With RPBE, we obtain for B2 CoSi a mean atomic volume of 11 A^3/atom.
Calculations on Cu₃Cl₂Br (space group Immm, #71) with PBE yield a calculated minimum vertical band gap of 0.599 eV.
With PET-OMAD-S+D3(BJ) (machine-learned potential), we obtain for BaPbTi₂O₆ (space group Amm2, #38) (biaxial ε∥ = -0.75%, (001) plane) a mean atomic volume of 12 A^3/atom.
Calculations on KZnAs (space group P6₃mc, #186) with AM05 yield a formation energy from the elements of -0.3 eV/atom.
With Stillinger-Weber (force field), we obtain for CdHgTe₂ (space group P3m1, #156) (under biaxial strain of +2% in the (0001) plane, other dimensions fixed) (remark: without LO-TO splitting) an ω_max(Γ) of 191 1/cm.
With PBEsol, we obtain for ScInGa₂O₆ (space group R3, #146) (biaxial ε∥ = +1.6%, (0001) plane) a mean atomic volume of 11 A^3/atom.
In the lab, Bi2Se3 (R-3m) at ambient pressure shows a volume of 28.38 Å³/atom (diffraction). With r2SCAN+rVV10, we obtain for rhombohedral Bi2Se3 (space group R-3m) (at 6 GPa) a mean atomic volume of 26 A^3/atom.
Calculations on ZrTiO₄ (space group Cmmm, #65) (-0.75% [001] uniaxial strain) with PET-MAD-S 1.6+D3(BJ) (machine-learned potential) yield a lowest zone-centre optic mode frequency (negative when imaginary) of -176.2 1/cm.
With HSE06@PBE, we obtain for Ba₄Hf₃ZrO₁₀S₂ (space group P4mm, #99) a calculated minimum vertical band gap of 3.571 eV.
Calculations on ZrS₂ (space group Pbcn, #60) with PBE yield a mean atomic volume of 23 A^3/atom.
Calculations on Al₄TeSe₂S (space group P3m1, #156) with HSE06 yield a calculated minimum vertical band gap of 2.138 eV.
With PBEsol, we obtain for B₂TaNbO₈ (space group I4̄m2, #119) (-1% [110] uniaxial strain) (remark: doubtful: the result may have an error that comes from the set-up or the analysis) an average electron effective mass of 3.07 m_0.
With LDA, we obtain for hcp Ir (space group P6₃/mmc, #194) (at p = 20 GPa) (remark: doubtful) an average vF of 5.839 10⁵ m/s.
With GFN1-xTB (tight binding), we obtain for zinc blende AlP (space group F4̄3m, #216) (+3.6% [110] uniaxial strain, lateral dimensions fixed) a lowest zone-centre optic mode frequency (negative when imaginary) of 333.1 1/cm.
Calculations on Ag₂PbTiO₄ (space group P3̄m1, #164) (at p = 4 GPa) with LDA yield an a-axis length of 3.128 Å, a c-axis lattice parameter of 12.74 Å, a theoretical density of 8.223 g/cm3, a mean distance to the closest neighbouring atom of 2.040 Å and an average distance from the Ti site to its 6 nearest neighbors of 2.028 Å.
Measurements on ZrCo2Sn (Fm-3m) find a volume of 15.13 Å³/atom (diffraction). With r²SCAN, we obtain for L21 ZrCo₂Sn a mean atomic volume of 15 A^3/atom.
Experiment gives V2S5 (phase not stated) a density of 3 g/cm³ (specific gravity). Calculations on V₂S₅ (space group Cmmm, #65) (initial space group Cmmm) with PBE yield an a-axis length of 4.627 Å, a cell length b of 14.79 Å, a c-axis lattice parameter of 4.525 Å, a theoretical density of 2.812 g/cm3, a mean distance to the closest neighbouring atom of 2.275 Å and a shortest V nearest-neighbor distance of 2.216 Å.
Calculations on Ag₂Cu₃NiSn₂ (space group Pm, #6) (-1.5% [010] uniaxial strain) with PET-OMat-S (machine-learned potential) yield a total energy per atom referenced to zero strain of 0.879 meV/atom and a uniaxial normal stress (compression negative) of -1.145 GPa.
Measurements on Te (P3221) find a = 4.447, c = 5.915 Å (diffraction) and a density of 6.24 g/cm³ (hexagonal-rhombohedral, 293 K). Calculations on trigonal Te (space group P3221) with PBEsol yield an a-axis length of 4.297 Å, a c-axis lattice parameter of 5.951 Å, a theoretical density of 6.680 g/cm3, a mean distance to the closest neighbouring atom of 2.903 Å, a shortest Te–neighbor distance in the first coordination shell of 2.903 Å and a d_max from Te to its first coordination shell of 2.903 Å.
With LDA, we obtain for GaAlB₂N₄ (space group P3m1, #156) a mean atomic volume of 8 A^3/atom.
With LDA, we obtain for CuAlCr₂Te₆ (space group R3, #146) a magnetization M of 0.5 μ_B/atom.
Calculations on Mn₃GaN (space group Pm3̄m, #221) (non-spin-polarized) with PBEsol (remark: doubtful: it includes the strain energy of another functional's geometry) yield an energy relative to the FM-initialized state of 101.9 meV per Mn atom.
Measurements on SiC (P63mc) find a band gap of 3.23 eV (4H, approximate). With GW (G₀W₀@PBE), we obtain for 4H-SiC (space group P63mc) a calculated energy gap of 3.1 eV.
Experimentally, FeRh (Pm-3m) has a = 2.986 Å (295 K). With PBE, we obtain for CsCl-type FeRh an a-axis length of 3.009 Å, a theoretical density of 9.675 g/cm3 and a mean distance to the closest neighbouring atom of 2.606 Å.
With optB86b-vdW, we obtain for PbCaTi₂O₆ (space group P4/mmm, #123) (at p = 1.5 GPa) a calculated minimum vertical band gap of 2.039 eV.
Calculations on Li₂CuAlAs₂ (space group R3m, #160) (at p = 2.5 GPa) with PBEsol yield a calculated energy gap of 0.0 eV.
With PET-OMat-S (machine-learned potential), we obtain for WVSi (space group I4mm) a C44 of 77.52 GPa, a VRH Poisson's ratio of 0.328, a longitudinal wave velocity of the polycrystalline aggregate of 5.630 km/s, a transverse elastic wave velocity in the polycrystal of 2.848 km/s and a Debye temperature (elastic) of 393.8 K.
Calculations on rock salt LaS with LDA yield a density of electronic states g(E) within roughly 0.2 eV on either side of the Fermi level of 0.460 states/eV per atom and an average vF of 8.711 10⁵ m/s.
With LDA, we obtain for rutile CoF₂ (biaxial ε∥ = +0.8%, (001) plane) (remark: without LO-TO splitting) an ω_max(Γ) of 480 1/cm.
Calculations on NiMoP2 (space group P63/mmc) (+2.4% uniaxial strain along [0001], other dimensions held) with PBE yield a mean distance to the closest neighbouring atom of 2.369 Å, a shortest P–neighbor distance in the first coordination shell of 2.331 Å and a d_max from P to its first coordination shell of 2.483 Å.
Calculations on IrNiSi4 (space group P4/mmm) with PET-OMat-S (machine-learned potential) yield a mean atomic volume of 14 A^3/atom.
Experiment gives unstrained HfO2 (monoclinic, P21/c) a smallest direct gap of 5.61 eV (powder, 300 K, diffuse reflectance). Calculations on tetragonal HfO₂ (+1% [001] uniaxial strain) with HSE06@PBE yield a calculated minimum vertical band gap of 6.529 eV.